First-principles data

| crystal | symmetry | system | experiment | functional | remark | top zone-centre optical mode [cm^-1] |
|---|---|---|---|---|---|---|
| Na₂AgCl₃ | Immm | +2% (001) biaxial strain | - | HSE06 | without LO-TO splitting | 167 |
| Rb₂CdGeS₄ | I4̄ | - | - | r2SCAN | without LO-TO splitting | 380 |
| HfGeO4 | Pmmm | - | - | r2SCAN | without LO-TO splitting | 907 |
| Sc₃Ni₂Zn | P4/mmm | -1.2% (100) biaxial strain | - | PBEsol | without LO-TO splitting | 279 |
| MgBe₂SeS₂ | Cc | uniaxial [001] strain of +2.4%, laterally clamped | - | CHGNet 0.3.0+D3(BJ) (machine-learned potential) | without LO-TO splitting | 480 |
| In₂B₂O₄SeS | Cm | - | - | r2SCAN | without LO-TO splitting | 1484 |
| AgCuAl2Te4 | I-4 | +2% biaxial strain in the (100) plane | - | r2SCAN | without LO-TO splitting | 315 |
| MgCd₃HgS₅ | R3m | - | - | PBEsol | without LO-TO splitting | 361 |
| Ba₆SeTe₃S₂ | C2 | - | - | PET-MAD-S 1.6 (machine-learned potential) | without LO-TO splitting | 185 |
| MgCdGe₂As₄ | I4̄ | - | - | HSE06 | without LO-TO splitting | 294 |
| beta-Sn | - | -0.5% [001] uniaxial strain | unstrained Sn (β-Sn, I41/amd): highest zone-centre phonon 132.5 cm⁻¹ (Γ5 mode, neutron scattering) | GFN1-xTB (tight binding) | without LO-TO splitting | 208 |
| LiCa4Al3N6 | Im-3m | - | - | SevenNet-0 (machine-learned potential) | without LO-TO splitting | 957 |
| IO₂F | Cc | +2% (010) biaxial strain | - | PET-OMat-S+D3(BJ) (machine-learned potential) | without LO-TO splitting | 855 |
| L10 CoPt | - | -1% [001] uniaxial strain | - | SevenNet-l3i5 (machine-learned potential) | without LO-TO splitting | 227 |
| Ta₂Cu | Fmmm | - | - | HSE06 | without LO-TO splitting | 198 |
| BaSr3Hg4In4 | Pm | - | - | r2SCAN | without LO-TO splitting | 139 |
| InGa₃P₂As₂ | R3m | +1.12% shear deformation between [0001] and [11̄00] | - | MACE-MPA-0 (machine-learned potential) | without LO-TO splitting | 343 |
| La₃As₂Sb | P3̄m1 | - | - | r2SCAN | without LO-TO splitting | 181 |
| MgLu2SnO6 | R-3 | - | - | PBEsol | without LO-TO splitting | 644 |
| wurtzite GaAs | - | - | GaAs (P63mc): highest zone-centre phonon 267 cm⁻¹ (nanostructure, Raman scattering at room temperature) | r2SCAN | without LO-TO splitting | 265 |
| Ti3Rh | Fm-3m | - | - | HSE06 | not the ground state; without LO-TO splitting | 250 |
| AlB2-type CrB₂ | - | +2.25% (112̄0) biaxial strain | - | MACE-MPA-0 (machine-learned potential) | without LO-TO splitting | 904 |
| B2 CoAl | Pm-3m | +1.5% shear strain between [001] and [110] | - | HSEsol | without LO-TO splitting | 362 |
| HfNiP | P6̄m2 | +2.4% (0001) biaxial strain | - | HSE06 | without LO-TO splitting | 391 |
| Ba₂SeH₂ | P3̄m1 | in the Sr₂SeH₂ lattice | - | PBEsol | without LO-TO splitting | 870 |
| CdZn3S3Te | Cm | +1.5% uniaxial strain along [100] | - | Stillinger-Weber (force field) | without LO-TO splitting | 433 |
| Au₄Ag₂ZnCd | I4/mmm | +3% [110] uniaxial strain | - | PBEsol | without LO-TO splitting | 165 |
| TaPt₂S₃Se₃ | P3m1 | -0.8% [11̄00] uniaxial strain | - | r2SCAN+D3(BJ) | without LO-TO splitting | 341 |
| Ca3AlO | Pm-3m | +0.5% uniaxial strain along [110] | - | PBEsol | doubtful: the k-mesh, or the interpolation on it, may be too coarse; without LO-TO splitting | 283 |
| BaLa2Hg3 | P4/mmm | - | - | HSE06 | without LO-TO splitting | 93 |
| In₂GaP₃ | R3 | - | - | r2SCAN | without LO-TO splitting | 357 |
| Sc4In2GaN7 | R3m | - | - | r2SCAN | without LO-TO splitting | 665 |